Computed values

hybrid DFT (HSE06) gives Cd3Mg3Se2Te4 (Cm) a theoretical smallest direct gap of 2.226 eV.
Experiment gives K2Ti4O9 (C2/m) at ambient pressure a band gap of 3.54 eV (optical absorption edge). DD-r²SCANH predicts that K2Ti4O9 (C2/m) (at 4 GPa) has a theoretical smallest direct gap of 6.036 eV.
GW (G₀W₀@PBEsol) predicts that Be2Cd3SSe4 (I-4m2, tetragonal) (-3% isotropic strain within the (001) plane) has a theoretical smallest direct gap of 1.655 eV.
Experimentally, unstrained GeS0.5Se0.5 (alloy, Pnma) has a smallest direct gap of 1.38 eV (polarised absorption and photoreflectance). DFT-LDA gives ordered GeS0.5Se0.5 (Pmn21, orthorhombic) (+0.8% isotropic strain within the (010) plane) (remark: doubtful: it relaxed to a cell whose proportions differ from the given one's by over 8%) a theoretical smallest direct gap of 1.017 eV.
DFT (r2SCAN) predicts that Ba2Sc2O5 (barium scandium oxide) (C2/m, monoclinic) (at the lattice parameters of Sr2Sc2O5) has a theoretical smallest direct gap of 3.957 eV.
hybrid DFT (HSE06) gives Ba3HfSnO7 (barium hafnium tin oxide) (I4mm, tetragonal) a theoretical smallest direct gap of 4.757 eV.
PBE0 predicts that GeSe2 (P21/c, monoclinic) (at the lattice parameters of SiSe2) has a theoretical smallest direct gap of 3.308 eV.
evGW0@r²SCAN gives ordered Cd0.75Hg0.25S (Pmm2, orthorhombic) a theoretical smallest direct gap of 1.615 eV.
Measurements on unstrained AgCd2GaS4 (orthorhombic, Pmn21) find an optical gap of 2.15 eV (300 K). hybrid DFT (HSE06) predicts that wurtz-stannite AgCd2GaS4 (under uniaxial strain of -1.2% in the [001] direction) has a theoretical smallest direct gap of 2.288 eV.
HISS predicts that C14H18Ag2Cl4N2 (C2/m, monoclinic) has a theoretical smallest direct gap of 1.919 eV and a hole mass (harmonic mean over directions) of 3.001 m_e.
BEEF-vdW gives C4H20Cl6Ir2O6 (P-1, triclinic) (under uniaxial strain of -3% in the [100] direction) a theoretical smallest direct gap of 2.159 eV.
mTASK predicts that Na2SiMoN4 (I-4) (+4.5% biaxial strain in the (001) plane) has a theoretical smallest direct gap of 3.485 eV.
HISS predicts that CBr4N2S3 (Pna21, orthorhombic) (at 2 gigapascals) has a theoretical smallest direct gap of 2.475 eV and a hole mass (harmonic mean over directions) of 2.018 m_e.
GW (G₀W₀@PBE) predicts that ordered MoSe0.25Te1.75 (Pm, monoclinic) has a theoretical smallest direct gap of 1.111 eV.
hybrid DFT (HSE06) predicts that InGaSc5Sb7 (indium gallium scandium antimonide) (R3m, rhombohedral) (at the lattice parameters of InGaAl5Sb7) has a theoretical smallest direct gap of 1.129 eV.
hybrid DFT (HSE06) predicts that Pb5SnS6 (lead tin sulfide) (P2/m, monoclinic) (at 3 gigapascals) has a theoretical smallest direct gap of 0.274 eV.
hybrid DFT (HSE06) gives BaZnAsF (P4/nmm, tetragonal) a theoretical smallest direct gap of 1.073 eV.
r²SCAN0 predicts that RbCdCl2Br (P4/mmm, tetragonal) (under uniaxial strain of -1% in the [001] direction) has a theoretical smallest direct gap of 4.500 eV, an energy relative to the unstrained cell of 0.644 meV/atom and a uniaxial stress, positive in tension of -0.545 GPa.
hybrid DFT (HSE06) predicts that Ag3VS3Te (R3m, rhombohedral) has a theoretical smallest direct gap of 1.888 eV.
As measured, LaCoO3 (perovskite, R-3c) has a band gap of 0.8 eV (approximate value). hybrid DFT (HSE06) predicts that LaCoO3 (Imma) (remark: doubtful) has a theoretical smallest direct gap of 2.632 eV.
hybrid DFT (HSE06) gives ordered Zr0.5Ti0.5PdSi (R3m, rhombohedral) a theoretical smallest direct gap of 1.692 eV, a shear modulus (Hill average) of 63.73 GPa, a Young's modulus (Hill average) of 168.4 GPa, an elastic constant C11 of 258.3 GPa, an elastic constant C12 of 112.4 GPa and an elastic constant C13 of 100.7 GPa.
DFT (r2SCAN) gives MgZnTe2 (P3m1) a theoretical smallest direct gap of 2.050 eV.
RS-DDH predicts that Mg3WN4 (magnesium tungsten nitride) (C2/m, monoclinic) (-0.5% isotropic strain within the (001) plane) has a theoretical smallest direct gap of 3.983 eV.
LC-ωPBE gives KBi2NbO6 (potassium bismuth niobium oxide) (C2/m, monoclinic) a theoretical smallest direct gap of 9.300 eV.
r²SCAN+D4 predicts that C4H9NO4S (Pc, monoclinic) has a theoretical smallest direct gap of 4.635 eV.
HSE06+D3 gives C6H4F4Cl2N2 (P-1, triclinic) a theoretical smallest direct gap of 4.707 eV.
DFT (r2SCAN) gives SrCa2MoN4 (strontium calcium molybdenum nitride) (Pmn21, orthorhombic) (at 4 gigapascals) a theoretical smallest direct gap of 2.999 eV.
As measured, In2Te3 (sphalerite, high-temperature, F-43m) has a band gap of 1.0 eV (298 K, approximate). r²SCAN+D3(BJ) predicts that α-In2Te3 (remark: doubtful: the gap is so narrow that the bands may be crossed or inverted) has a theoretical smallest direct gap of 0.050 eV.
hybrid DFT (HSE06) predicts that CdBH5 (C2/c) has a theoretical smallest direct gap of 3.657 eV and a hole mass (harmonic mean over directions) of 1.042 m_e.
hybrid DFT (HSE06) gives K2NiF4-type Ca2SiO4 (at 4 gigapascals) a theoretical smallest direct gap of 6.974 eV and a hole mass (harmonic mean over directions) of 1.064 m_e.
DFT-LDA gives CH7N7O4 (Pc) (+1.5% biaxial strain in the (001) plane) a theoretical smallest direct gap of 2.402 eV.
When Ba0.5Sr0.5TiO3 (alloy, Pm-3m) is measured, the smallest direct gap is 3.96 eV (film, optical transmittance). HSEsol gives ordered Ba0.5Sr0.5TiO3 (Pmm2, orthorhombic) a theoretical smallest direct gap of 3.585 eV.